Computed values

Ba4Se3S (space group Pm-3m) by DFT-LDA -> V/N 33.7 A^3/atom
FeSb2S4 (space group Pnma), at 6 GPa by GGA-PBEsol (remark: doubtful) -> V/N 17.5 A^3/atom; vs measured: FeSb2S4 (Pnma) at ambient pressure: volume 21.65 Å³/atom (diffraction)
tetragonal EuSe2Sr (space group P4/mmm) by SevenNet-0 (machine-learned potential) -> V/N 30.4 A^3/atom
rhombohedral ordered ZnSn0.5Ge0.5O3 (space group R3) by MACE-MPA-0+D3(BJ) (machine-learned potential) -> V/N 10.6 A^3/atom
ZrFe6Si6 (space group Cmmm), +0.75% uniaxial strain along [1-100] by GGA-PBE (remark: doubtful) -> V/N 12.5 A^3/atom
Al4GaN5 (space group R3m), +0.8% biaxial strain in the (0001) plane by GGA-PBEsol -> V/N 10.8 A^3/atom
Sb2STe2 (space group R3m) by PBE+D3(BJ) -> V/N 28.4 A^3/atom
monoclinic C5Ge3Pb8 (space group Pm), under an applied pressure of 10 GPa by r2SCAN meta-GGA -> V/N 19.1 A^3/atom
trigonal Cd6S3SeTe2 (space group P3m1) by Stillinger-Weber (force field) -> V/N 28.1 A^3/atom
Ga3P2Sb (space group P3m1), -1% biaxial strain in the (0001) plane by GGA-PBEsol -> V/N 22.4 A^3/atom
δ-MoN (space group P6_3mc) by GGA-PBE -> V/N 10.1 A^3/atom; vs measured: volume 10.01 Å³/atom (diffraction)
hexagonal CuNi (space group P-6m2), under an applied pressure of 5 GPa by EAM (force field) -> V/N 11.1 A^3/atom